DFT results

Task: estimate the DFT (r2SCAN) result for wurtzite-derived Mg2PN3 (+1% equibiaxial strain in (100)).
Answer: lattice constant a 9.649 Å, lattice constant b 5.702 Å, lattice constant c 4.739 Å, density 3.098 g/cm³, mean distance to the nearest neighbour 1.778 Å and shortest distance from N to its first shell of neighbours 1.616 Å
Measurements on Mg2PN3 (Cmc21) find a = 9.705 Å (powder X-ray diffraction, on the paper's own axes).

Q: What does hybrid DFT (HSE06) give for ordered CdS0.4Se0.6 in R3m, rhombohedral (-0.5% equibiaxial strain in (0001))?
A: The lattice constant a is 4.248 Å, the lattice constant c is 52.59 Å, the density is 5.233 g/cm³, the mean distance to the nearest neighbour is 2.594 Å, the shortest distance from Cd to its first shell of neighbours is 2.546 Å and the longest distance from Cd to its first shell of neighbours is 2.659 Å.

Task: estimate the DFT (r2SCAN) result for baddeleyite-type hafnium dioxide (at 6 GPa).
Answer: lattice constant a 5.025 Å, lattice constant b 5.157 Å, lattice constant c 5.168 Å, density 10.57 g/cm³, mean distance to the nearest neighbour 2.052 Å and shortest distance from Hf to its first shell of neighbours 2.022 Å
Measurements on HfO2 (P21/c) find a = 5.117, b = 5.175, c = 5.291 Å (on the paper's own axes). Measurements on HfO2 (monoclinic, baddeleyite type, P21/c) at ambient pressure find a density of 10.108 g/cm³ (298 K, X-ray density).

Task: estimate the DFT (r2SCAN) result for ordered InP0.8As0.2 in I-4, tetragonal.
Answer: lattice constant a 9.401 Å, lattice constant c 5.946 Å, density 4.884 g/cm³ and mean distance to the nearest neighbour 2.566 Å

Task: estimate the DFT (r2SCAN) result for Ga2AlAsSb2 in P3m1, trigonal (+0.75% strain applied along the [0001] axis).
Answer: lattice constant a 4.237 Å, lattice constant c 10.48 Å, density 4.938 g/cm³, mean distance to the nearest neighbour 2.562 Å, shortest distance from Ga to its first shell of neighbours 2.465 Å and longest distance from Ga to its first shell of neighbours 2.671 Å

Task: estimate the hybrid DFT (HSE06) result for SrAlGaB2O7 in R3, rhombohedral (+1.5% equibiaxial strain in (0001)).
Answer: lattice constant a 4.993 Å, lattice constant c 24.28 Å, density 3.022 g/cm³, mean distance to the nearest neighbour 1.553 Å, shortest distance from B to its first shell of neighbours 1.373 Å and longest distance from B to its first shell of neighbours 1.375 Å

Task: estimate the DFT (r2SCAN) result for yttrium oxyselenide (Y2O2Se) in P-3m1, trigonal (+3.6% equibiaxial strain in (0001)).
Answer: lattice constant a 3.970 Å, lattice constant c 6.635 Å, density 5.294 g/cm³, mean distance to the nearest neighbour 2.375 Å, shortest distance from O to its first shell of neighbours 2.218 Å and longest distance from O to its first shell of neighbours 2.356 Å

Q: What does DFT (r2SCAN) give for Zr2NbN3 in Immm, orthorhombic?
A: The lattice constant a is 3.198 Å, the lattice constant b is 4.519 Å, the lattice constant c is 9.639 Å, the density is 7.567 g/cm³ and the mean distance to the nearest neighbour is 2.248 Å.

Task: estimate the DFT (r2SCAN) result for ordered Zr0.5Ti0.5Zn2 in F-43m, cubic.
Answer: lattice constant a 7.222 Å, density 7.064 g/cm³, mean distance to the nearest neighbour 2.698 Å, shortest distance from Ti to its first shell of neighbours 2.994 Å and longest distance from Ti to its first shell of neighbours 3.127 Å

Q: What does DFT (r2SCAN) give for Ta7Cr in Cmmm, orthorhombic?
A: The lattice constant a is 6.529 Å, the lattice constant b is 13.05 Å, the lattice constant c is 3.240 Å, the density is 15.86 g/cm³ and the mean distance to the nearest neighbour is 2.771 Å.

Task: estimate the DFT (r2SCAN) result for AlB3P4 in Cm.
Answer: lattice constant a 11.22 Å, lattice constant b 3.347 Å, lattice constant c 5.920 Å, density 2.776 g/cm³, mean distance to the nearest neighbour 2.013 Å and β of the conventional cell 99.44 °

Task: estimate the DFT (r2SCAN) result for In5P2As2Sb in Cm, monoclinic (+1.6% strain applied along the [100] axis).
Answer: lattice constant a 14.57 Å, lattice constant b 4.318 Å, lattice constant c 10.60 Å, density 5.234 g/cm³, mean distance to the nearest neighbour 2.613 Å and shortest distance from P to its first shell of neighbours 2.575 Å

Task: estimate the DFT (r2SCAN) result for LaCoH6 in R-3m, rhombohedral (-1.5% equibiaxial strain in (0001)).
Answer: lattice constant a 4.468 Å, lattice constant c 11.47 Å, density 5.122 g/cm³, mean distance to the nearest neighbour 1.634 Å, shortest distance from H to its first shell of neighbours 1.513 Å and longest distance from H to its first shell of neighbours 1.513 Å

Task: estimate the DFT (r2SCAN) result for ordered Sn0.4Si0.1Ge0.5 in Cm, monoclinic.
Answer: lattice constant a 21.96 Å, lattice constant b 4.247 Å, lattice constant c 6.029 Å, density 5.312 g/cm³, mean distance to the nearest neighbour 2.527 Å and β of the conventional cell 105.7 °

Task: estimate the DFT (r2SCAN) result for PtNiGa in P63/mmc.
Answer: lattice constant a 4.100 Å, lattice constant c 5.416 Å, density 13.62 g/cm³ and mean distance to the nearest neighbour 2.481 Å

Q: What does hybrid DFT (HSE06) give for CsRbLi3I5 in Cm, monoclinic?
A: The lattice constant a is 16.47 Å, the lattice constant b is 4.698 Å, the lattice constant c is 11.06 Å, the density is 3.761 g/cm³, the mean distance to the nearest neighbour is 2.979 Å and the β of the conventional cell is 115.6 °.